- cesium lead chloride (CsPbCl3) (P63mc, #186): DFT-HSE06 calculated band-gap energy 4.07 eV
- Sr3Al2W2O12 (P-4m2, #115): DFT-r2SCAN V/N 11.8 Å^3/atom
- Li10Mn2O7 (C2, #5): DFT-PBE maximum local magnetic moment 3.57 μ_B, spontaneous magnetization 0.00 T, E(lowest non-FM order) − E(FM) -311 meV per magnetic atom
- CeGaI (P-3m1, #164): r²SCAN+rVV10 magnetization M 0.00 μB per atom
- Bi2Ge2Se5 (P-3m1, #164): DFT-HSE06 calculated Eg^dir 0.79 eV
- BaFe2O4 (Ama2): r²SCAN+U+rVV10 ΔEf -2.14 eV atom⁻¹
- NaLa2RhO6 (P21/c): DFT-r2SCAN V/N 13.2 Å^3/atom
- CoUTiO6 (P312, #149): r²SCAN+U V/N 11.6 Å^3/atom
- TlYS2 (R-3m): HSE06, on the structure from r²SCAN+rVV10 ε∞ (HSE06) 6.35
- Li4AgI5 (I-4, #82): DFT-PBE ΔEf -1.05 eV atom⁻¹
- P8O17 (P1, #1): r²SCAN+D4 calculated Eg^dir 5.36 eV
- (CH3OF)(HCl) (P21, #4): r²SCAN+D4 crystal density 1.59 g/cm³
- barium calcium tungstate (Ba2CaWO6) (I4/m, #87): G₀W₀@r²SCAN, before the exciton calculated G0W0 band gap without excitonic effects 4.75 eV
- 2H-LiTaS2: r²SCAN+rVV10 crystal density 6.75 g/cm³, E_hull (compound itself excluded from the hull) -55 meV per atom, cohesive energy of the solid 5.49 eV atom⁻¹
- KNi2Se2 (I4/mmm): r²SCAN+rVV10 V/N 19.7 Å^3/atom [experimental value: volume = 20.49 Å³/atom (300 K, diffraction)]
- TiOsP (P-62m, #189): DFT-PBE crystal density 10.62 g/cm³, E_hull (compound itself excluded from the hull) 19 meV per atom, cohesive energy of the solid 6.56 eV atom⁻¹, N(EF) 0.85 per eV per atom